First-principles data

Ge2Si in Fm-3m, No. 225 | DFT-PBE | energy of formation 0.4 eV/atom
Ni3In in Pm-3m | MACE-MPA-0 (machine-learned potential) (remark: without LO-TO splitting) | top optical phonon 231 cm-1
γ-Si3N4 in Fd-3m, +1.6% biaxial strain in the (001) plane, other dimensions held | PET-OMat-S (machine-learned potential) | energy relative to the unstrained cell 9.056 meV/atom | mean in-plane stress, positive in tension 10.23 GPa
Ag2Cu3AuSn2 in Pm, No. 6 | MACE-MPA-0 (machine-learned potential) | energy of formation 0.0 eV/atom
NbTiSi2 in Cmmm | PET-OMAD-S (machine-learned potential) | volume 15 Å³/atom
LiGa3 in Pm-3m, No. 221, in the unit cell of LiAl3 | DFT (LDA) | density of states within about 0.2 eV of the Fermi level 0.329 states/eV per atom
KLaRu2O6 in I-42m, No. 121, (001) biaxial strain, ε = +0.75% | MACE-MPA-0 (machine-learned potential) | volume 13 Å³/atom
t-zirconia, +2% axial strain in the [100] direction | PET-OMAD-S (machine-learned potential) | volume 11 Å³/atom; vs experiment: unstrained ZrO2 (P42/nmc): volume 11.13 Å³/atom (diffraction)
In3Ga4Sb2As5 in R3m, No. 160 | DFT-PBEsol | energy of formation -0.2 eV/atom
MgAl2TiO6 in P4/mmm, No. 123 | DFT-PBEsol | energy of formation -2.5 eV/atom
L10 PdNi in P4/mmm, No. 123 | EAM (force field) | lowest optical phonon at the zone centre (negative if imaginary) 167.2 cm⁻¹
La2RuScO6 in P4/mmm, No. 123, under 3 GPa | DFT-PBEsol | net moment 0.1 μB/atom
HfZr in P-6m2, No. 187, (0001) biaxial strain, ε = -3% | DFT (r2SCAN) | density of states within about 0.2 eV of the Fermi level 0.811 states/eV per atom | mean Fermi velocity 3.556 10⁵ m/s | energy relative to the unstrained cell 27.41 meV/atom | mean in-plane stress, positive in tension -6.418 GPa
Sr3ZrTi2O9 in Cmmm, No. 65 | DFT (r2SCAN) | longest distance from Ti to its first shell of neighbours 2.008 Å
Li2CdZnF6 in R3, No. 146, (11-20) biaxial strain, ε = -0.5% | vdW-DF2 | energy relative to the unstrained cell 0.155 meV/atom | mean in-plane stress, positive in tension -0.407 GPa
Ga2PSb in P3m1 | DFT (r2SCAN) | lowest optical phonon at the zone centre (negative if imaginary) 50.69 cm⁻¹